Simulation summary

Compound; Space group; System; expt.; Theory; Remark; Maximum zone-center phonon frequency (no LO-TO splitting) [cm⁻¹]
CaHfAu10; P6/mmm; -; -; PET-OMat-S (machine-learned potential); without LO-TO splitting; 220
CaB2PtO6; R-3; -; -; PET-OMat-S (machine-learned potential); without LO-TO splitting; 1234
SiC7; P-43m; -; -; DFT (PBE); without LO-TO splitting; 1211
ordered Hg0.25Zn0.75S; P-4m2; +2.4% biaxial strain parallel to (001); -; Stillinger-Weber (force field); without LO-TO splitting; 448
SnI2 (tin diiodide); -; freestanding sheet, cell parameters taken from GeI2; -; DFT-LDA; without LO-TO splitting; 176
willemite-II Si3N4; I-43d; +1% biaxial strain in the (001) plane; unstrained Si3N4 (P63/m): highest zone-centre phonon 1047 cm⁻¹ (Raman); DFT (PBE); without LO-TO splitting; 896
O3-NaScO2; -; -; -; DFT (PBE); "doubtful; without LO-TO splitting"; 523
ordered AlSe0.25S0.75; Pm; -; -; DFT (PBEsol); without LO-TO splitting; 482
ordered Sn0.375Si0.625; R3m; -; -; SevenNet-0 (machine-learned potential); without LO-TO splitting; 414
B2 MgLa; -; -1% biaxial strain parallel to (001); -; PET-OMAD-S (machine-learned potential); without LO-TO splitting; 193
ordered Na0.5Li0.5ScTe2; P4/mmm; -; -; PET-OMAD-S (machine-learned potential); without LO-TO splitting; 262
ferroelectric lithium tantalate; -; +0.75% biaxial strain parallel to (0001); -; DFT (PBEsol); without LO-TO splitting; 903
CuBiTe2; P3m1; -; -; PET-OMat-S (machine-learned potential); without LO-TO splitting; 169
ReWMo2O12; Imm2; -; -; PET-MAD-S 1.6 (machine-learned potential); without LO-TO splitting; 980
NbCoAl2; I-4m2; -; -; PET-OMat-S (machine-learned potential); without LO-TO splitting; 373
CsLaHf2Se6; P-6m2; -; -; PET-OMat-S (machine-learned potential); without LO-TO splitting; 229